Computed values

* Br₆GaTi (R3̄): PBEsol D(E) averaged from about 0.2 eV below to about 0.2 eV above EF 0.308 states/eV per atom, arithmetic mean of the Voigt and Reuss shear moduli 19.96 GPa, polycrystalline Young's modulus (Hill) 47.71 GPa, C11 45.91 GPa, C12 7.79 GPa, C13 17.89 GPa
* Ru2RhAl3 (P4/mmm): WC computed band gap 0.0 eV
* NbSbTi₂ (P4/mmm), at the lattice parameters of Hf₂NbSb: MS-B86bl D(E) averaged from about 0.2 eV below to about 0.2 eV above EF 0.920 states/eV per atom, mean Fermi velocity ⟨vF⟩ 2.838 10⁵ m/s
* As₂NbSn₂Ti (P4mm), (001) in-plane biaxial strain of +3%: PET-MAD-S 1.6 (machine-learned potential) cell volume per atom 21 A^3/atom
* BiNbO₆Pb₂ (R3): optB88-vdW electron band mass 0.94 mₑ
* AuPdV₂ (P4/mmm), at the lattice parameters of V₂PdCu: HSE06 C13 234.1 GPa, C33 463.7 GPa, C44 166.1 GPa, polycrystalline Poisson's ratio ν (Hill average) 0.323
* HfS₂Te₂Zr, 2D sheet, uniaxial strain of +0.5% in the sheet plane, transverse to the shortest primitive vector: CHGNet 0.3.0 (machine-learned potential) (remark: without LO-TO splitting) highest-frequency Γ mode without LO–TO splitting 243 cm^-1
* Cr₈Ni (I4/mmm): PBEsol bulk elastic modulus 270 GPa
* InAl5P2As4 (P3m1), at 2 GPa: MS1 electron band mass 0.35 mₑ
* Zr2SnSSe5 (Cm): r2SCAN+D3(BJ) E_f -1.2 eV per atom
* C₄H₅N₃O₅ (P1̄), at 3 GPa: LDA (remark: doubtful) electron band mass 4.20 mₑ
* AlB₄NP₄ (R3m), at 5 GPa: EV93 D(E) averaged from about 0.2 eV below to about 0.2 eV above EF 0.165 states/eV per atom
* Sb₄Sc₅Se (I4/m): HSE06 computed band gap 0.0 eV
* LiBrF6 (R-3m): r²SCAN cell volume per atom 16 A^3/atom
* CoRu₃TaTi₃ (P4mm): PBEsol cell volume per atom 14 A^3/atom
* MgFePdPt (Pmm2): TM D(E) averaged from about 0.4 eV below to about 0.4 eV above EF 0.575 states/eV per atom, spin polarization P close to the Fermi level -55.85 %, largest atomic spin magnetic moment 3.148 μ_B
* Sc4SiS4 (Cc), on the lattice of In4SiS4: HSE06 (remark: doubtful: a control may not isolate what it is meant to, or may not be quite as described) computed minimum direct band gap 0.942 eV
* super-tetragonal BFO, +3% uniaxial deformation along [100]: optB88-vdW largest atomic spin magnetic moment 3.683 μ_B [observed: unstrained BiFeO3 (R3c): ordered moment 3.8 μB (for Fe, approximate)]
* LaO₆OsRa₂ (Fm3̄m), (001) in-plane biaxial strain of +3%: PBEsol cell volume per atom 17 A^3/atom
* ReSTe (F4̄3m), (111) in-plane biaxial strain of +2%: PET-OMat-S (machine-learned potential) E(ε) − E(0) 8.167 meV/atom, average in-plane stress (tensile positive) 2.952 GPa
* MgO₃V (Cmcm), (100) in-plane biaxial strain of +0.8%: HSE06 cell volume per atom 14 A^3/atom [observed: unstrained MgO3V (Cmmm): volume 13.88 Å³/atom (diffraction)]
* Ba2LuRuO6 (Fm-3m), started as P-1: r²SCAN (remark: not the ground state) E_f -2.8 eV per atom
* disilicon hexabromide (R3̄), at the lattice parameters of SiI₃: TASK (remark: doubtful) directional harmonic mean hole mass ⟨1/mh*⟩⁻¹ 3.134 mₑ
* BaMnS2O8 (R-3): MS-PBEl net spin moment 0.4 μB/atom